Computed values

With revPBE+D3(BJ), we obtain for monoclinic SeS2 in C2 a volume of 22 Å³ per atom.

With SevenNet-0 (machine-learned potential), we obtain for rhombohedral InGaO3 in R3c a volume of 12 Å³ per atom. When InGaO3 (P63/mmc) is measured, the volume is 11.42 Å³/atom (diffraction).

Calculations on trigonal WSiC2 in P3m1 with GGA-PBEsol yield a volume of 11 Å³ per atom.

Calculations on monoclinic ScIn2AlO6 in Cm with MACE-MPA-0 (machine-learned potential) yield a volume of 12 Å³ per atom.

Calculations on rhombohedral SnSi3 in R3m with GGA-PBE yield a volume of 24 Å³ per atom.

Calculations on trigonal InGaP2 in P3m1 with GGA-PBEsol yield a volume of 23 Å³ per atom.

Calculations on trigonal Ti3CN2 in P-3m1 with GGA-PBEsol yield a volume of 10 Å³ per atom.

With Stillinger-Weber (force field), we obtain for monoclinic Cd6Te5Se in Cm a volume of 33 Å³ per atom.

Calculations on orthorhombic Si12C10SnGe in Amm2 with MACE-MPA-0 (machine-learned potential) yield a volume of 12 Å³ per atom.

Calculations on La3TeS2 in I4/mmm with WC yield a volume of 27 Å³ per atom.

Calculations on rhombohedral Li2CdZnP2 in R3m with GGA-PBE yield a volume of 18 Å³ per atom.

With MACE-MPA-0 (machine-learned potential), we obtain for MgAl7 in P-6m2 a volume of 17 Å³ per atom.

With PBEsol+D3(BJ), we obtain for rhombohedral BaHgO2 in R-3m a volume of 22 Å³ per atom. As measured, BaHgO2 (P6322) has a volume of 20.59 Å³/atom (diffraction).

With PBE+D3(BJ), we obtain for hexagonal ReWS2Se2 in P-6m2 a volume of 18 Å³ per atom.

Calculations on cubic Ga3BP4 in P-43m with GGA-PBEsol yield a volume of 18 Å³ per atom.

With PET-MAD-S 1.6 (machine-learned potential), we obtain for rhombohedral Pb2SeTe in R-3m a volume of 32 Å³ per atom.

With PBE+D3(BJ), we obtain for beta-V2O5 a volume of 12 Å³ per atom. Experimentally, V2O5 (Pmmn) has a volume of 12.65 Å³/atom (diffraction).

Calculations on tetragonal Bi2ScAlO6 in I4/m with GGA-PBEsol yield a volume of 12 Å³ per atom.

With GGA-PBE, we obtain for monoclinic Hf3TiN4 in Cm a volume of 11 Å³ per atom.

With GGA-PBEsol, we obtain for TaNb3N4O4 in Cm a volume of 13 Å³ per atom.

Calculations on In2Ga3AlAs6 in Cm with optB88-vdW yield a volume of 26 Å³ per atom.

With MACE-MPA-0 (machine-learned potential), we obtain for Fe2Co5 in C2/m a volume of 11 Å³ per atom.

With GGA-PBE, we obtain for monoclinic SrCaHf2O4F4 in Pm a volume of 13 Å³ per atom.

With DFT-LDA, we obtain for orthorhombic CaAg in Cmcm a volume of 25 Å³ per atom. As measured, it has a volume of 27.22 Å³/atom (diffraction).

With MACE-MPA-0 (machine-learned potential), we obtain for Cu2O in Pn-3m a volume of 13 Å³ per atom. In the lab, it shows a volume of 12.96 Å³/atom (diffraction).

With r²SCAN, we obtain for bct Si in I4/mmm a volume of 21 Å³ per atom. Experimentally, Si (Fd-3m) has a volume of 20.02 Å³/atom (298 K, diffraction).

Calculations on orthorhombic Hf2NiCu in Amm2 with GGA-PBEsol yield a volume of 16 Å³ per atom.

Calculations on tetragonal K3NaGa6 in I4mm with PET-MAD-S 1.6 (machine-learned potential) yield a volume of 26 Å³ per atom.

With GGA-PBEsol, we obtain for monoclinic GeSi3C3Sn in Cm a volume of 14 Å³ per atom.

Calculations on Ba2ZnTeO6 in Fm-3m with PBEsol+U yield a volume of 13 Å³ per atom.

Calculations on cubic LiMg2Ag in Fm-3m with revTPSS yield a volume of 18 Å³ per atom.

Calculations on tetragonal LaYAl2O6 in P4/mmm with MACE-MPA-0+D3(BJ) (machine-learned potential) yield a volume of 10 Å³ per atom.